Calculated properties

Al₆Ga₂Fe (P6̄2m), spins 120° spiral by PBEsol => a-axis length 6.997 Å, unit cell dimension c 3.268 Å, mass density 4.281 g/cc, average nearest-neighbour interatomic distance 2.512 Å
Al₂In₂PAs₃ (Cmmm) by r²SCAN => a-axis length 7.765 Å, length of lattice vector b 10.85 Å, unit cell dimension c 3.846 Å, mass density 5.526 g/cc, average nearest-neighbour interatomic distance 2.696 Å
C₇H₇NO₂S₄ (P2₁/c) by r²SCAN+D3(BJ) => a-axis length 6.230 Å, length of lattice vector b 3.956 Å, unit cell dimension c 40.28 Å, mass density 1.776 g/cc, average nearest-neighbour interatomic distance 1.258 Å, lattice parameter β (conventional cell) 90.55 deg [lab value: a = 6.239, b = 3.993, c = 40.372 Å (100 K, synchrotron powder X-ray diffraction, on the paper's own axes)]
InNiPtMg (F4̄3m), at 8 GPa by r²SCAN => a-axis length 6.194 Å, mass density 10.98 g/cc, average nearest-neighbour interatomic distance 2.682 Å, minimum first-shell distance around In 2.682 Å, longest In–neighbour distance in the first coordination sphere 2.682 Å, volume strain ε_V -5.039 %
TiSn2S3Se3 (R3) by r²SCAN+rVV10 => a-axis length 6.408 Å, unit cell dimension c 18.11 Å, mass density 4.784 g/cc, average nearest-neighbour interatomic distance 2.530 Å
TiHf₃N₂ (Amm2), -1% biaxial strain in the (001) plane by r²SCAN => a-axis length 3.161 Å, length of lattice vector b 7.439 Å, unit cell dimension c 7.315 Å, mass density 11.80 g/cc, average nearest-neighbour interatomic distance 2.157 Å, minimum first-shell distance around Ti 2.104 Å
Ag₂EuSi₂ (I4/mmm), -1.6% biaxial strain in the (110) plane by PBEsol => a-axis length 4.209 Å, unit cell dimension c 10.34 Å, mass density 7.690 g/cc, average nearest-neighbour interatomic distance 2.564 Å, minimum first-shell distance around Eu 3.143 Å, longest Eu–neighbour distance in the first coordination sphere 3.333 Å [lab value: unstrained Ag2EuSi2 (I4/mmm): a = 4.17, c = 11.14 Å (diffraction)]
Sc4AuAg2Cd (R-3m) by r²SCAN => a-axis length 4.855 Å, unit cell dimension c 23.77 Å, mass density 7.238 g/cc, average nearest-neighbour interatomic distance 2.903 Å, minimum first-shell distance around Cd 3.016 Å, longest Cd–neighbour distance in the first coordination sphere 3.341 Å
Cd₂SrAs₂ (P3̄m1) by r²SCAN => a-axis length 4.480 Å, unit cell dimension c 7.452 Å, mass density 5.926 g/cc, average nearest-neighbour interatomic distance 2.822 Å, minimum first-shell distance around Sr 3.192 Å, longest Sr–neighbour distance in the first coordination sphere 3.192 Å [lab value: a = 4.46, c = 7.42 Å]
C14H30Cl2N4O8 (P1), at 1 GPa by rVV10 => a-axis length 6.586 Å, length of lattice vector b 8.406 Å, unit cell dimension c 8.484 Å, mass density 1.647 g/cc, average nearest-neighbour interatomic distance 1.164 Å, minimum first-shell distance around Cl 1.465 Å [lab value: C14H30Cl2N4O8 (P1): a = 6.733, b = 8.652, c = 8.876 Å (single crystal, 298 K, single-crystal XRD, on the paper's own axes)]
Al₂Ni₃PdTi₂ (P3m1), +1% uniaxial strain along [1-100] by r²SCAN => a-axis length 4.067 Å, unit cell dimension c 7.766 Å, mass density 6.494 g/cc, average nearest-neighbour interatomic distance 2.441 Å, minimum first-shell distance around Pd 2.496 Å, longest Pd–neighbour distance in the first coordination sphere 2.760 Å
AlCu₄Ni₂ (R3m), -1.6% biaxial strain in the (0001) plane by PBEsol => a-axis length 2.520 Å, unit cell dimension c 42.79 Å, mass density 8.440 g/cc, average nearest-neighbour interatomic distance 2.482 Å, minimum first-shell distance around Al 2.433 Å, longest Al–neighbour distance in the first coordination sphere 2.569 Å